DFT results

At the PET-OMat-S (machine-learned potential) level, hexagonal Lu2O3 ((0001)-plane biaxial strain: -1.5%) (remark: without LO-TO splitting) shows a highest phonon wavenumber at q = 0 (without LO–TO splitting) of 547 cm-1. In the lab, unstrained Lu2O3 (Ia-3) shows a highest zone-centre phonon of 612 cm⁻¹ (Raman).
According to DFT (LDA), the scandium tantalum bismuth nitride Sc2TaBiN4 in P-6m2 (+3% [1-100] uniaxial strain) has a density of states N(E) averaged over approximately E_F ± 0.2 eV of 0.233 states/eV per atom.
According to PET-MAD-S 1.6 (machine-learned potential), the tungsten ruthenium oxide WRu3O8 in P2/m ((001)-plane biaxial strain: +3%) has an E(ε) − E(0) of 12.38 meV per atom and a ⟨σ_∥⟩ (tension positive) of 6.507 GPa.
At the non-SCC DFTB (tight binding) level, α-quartz SiO2 in P3_221 ((0001)-plane biaxial strain: +2%) shows an E(ε) − E(0) of 2.242 meV per atom and a ⟨σ_∥⟩ (tension positive) of 1.408 GPa.
According to DFT-PBEsol, the ruthenium iridium niobium oxide RuIr2NbO8 in Cmm2 has an a of 6.443 angstrom, a length of lattice vector b of 6.562 angstrom, a lattice parameter c of 6.166 angstrom, a crystal density of 8.998 g/cm³ and a mean distance to the closest neighbouring atom of 1.969 angstrom.
According to DFT-PBE, HfGeSi2O8 in Pm (+3% biaxial strain in the (010) plane, other dimensions held) has a harmonic average of the effective mass of holes over crystal directions of 1.802 m0.
According to DFT (r2SCAN), WMoO6 in P4/mmm (at 4 GPa) has a calculated E_gap of 0.20 eV.
At the DFT-PBE level, the chromium tantalum niobium nitride CrTaNb4N6 in P3m1 (with the lattice vectors of TiTaNb4N6) shows a density of states N(E) averaged over approximately E_F ± 0.4 eV of 0.291 states/eV per atom, a spin polarization P close to the Fermi level of 38.99 % and a largest local magnetic moment (spin contribution) of 0.807 Bohr magnetons.
According to SCAN, SnPbAsF in Amm2 (remark: doubtful: it includes the strain energy of another functional's geometry) has a formation energy from the elements of -0.64 eV atom⁻¹.
At the MACE-MPA-0+D3(BJ) (machine-learned potential) level, In4NPAs2 in I-4 shows a formation energy from the elements of -0.10 eV atom⁻¹.
At the RPBE level, the cesium lutetium bromide Cs3LuBr6 in Fm-3m (remark: doubtful) shows a harmonic average of the effective mass of holes over crystal directions of 2.801 m0.
At the DFT-PBEsol level, TaNbP2 in Imm2 shows a formation energy from the elements of -1.07 eV atom⁻¹.
According to DFT (LDA), ordered Ge0.5Si0.5O2 in C2 (remark: doubtful) has a harmonic average of the effective mass of holes over crystal directions of 3.103 m0.
According to PET-MAD-S 1.6 (machine-learned potential), In5TlBi6 intermetallic in P-4m2 has a formation energy from the elements of 0.00 eV atom⁻¹.
At the rVV10 level, Sr2BiNbO6 in Pmm2 (remark: doubtful) shows a conduction-band effective mass of 1.67 m0.
At the DFT-PBEsol level, ordered Mg0.25Cd0.25Zn0.5O in R3m ((11-20) biaxial strain, ε_∥ = +2.25%, ε_⊥ = 0) shows a calculated E_g (direct) of 0.426 eV.
At the DFT-PBE level, the gallium aluminum nitride GaAl2N3 in Immm ((001)-plane biaxial strain: +1%) shows a lowest optical phonon frequency at Γ (imaginary shown as negative) of 178.6 cm-1, a mean electronic dielectric constant ε_∞ of 6.136 and a mean long-wavelength refractive index of 2.477. Experimentally, GaAl2N3 (alloy, P63mc) has a refractive index of 2.174 (film, in the basal plane, prism coupling at 632.8 nm).
According to DFT-PBEsol, Co3Ta3Ge2Si in P-6 has a calculated E_gap of 0.00 eV.
According to DFT-PBEsol, ordered Li2CdSn0.5Ge0.5S4 in Pm (under 0.5 GPa) has a V/N of 21.4 Å³/atom.
According to DFT (LDA), ordered GeS0.25Se0.25Te0.5 in Pm (remark: doubtful: the gap is so narrow that the bands may be inverted) has a harmonic average of the effective mass of holes over crystal directions of 0.220 m0.
According to PET-OMat-S (machine-learned potential), Li2Ag4ZnPb in R-3m (-2.4% biaxial strain in the (0001) plane) has an E(ε) − E(0) of 6.891 meV per atom and a ⟨σ_∥⟩ (tension positive) of -2.573 GPa.
According to SevenNet-l3i5 (machine-learned potential), the barium titanium niobium oxide Ba2TiNbO6 in P4/mmm has a V/N of 13.8 Å³/atom.
At the DFT (r2SCAN) level, CoRuAl2 intermetallic in P4/mmm shows a formation energy from the elements of -0.64 eV atom⁻¹.
According to LDA+SOC, ordered In0.25Ga0.75Se0.5S0.5 in P3m1 (+3% [1-100] uniaxial strain) has a calculated E_g (direct) of 0.464 eV.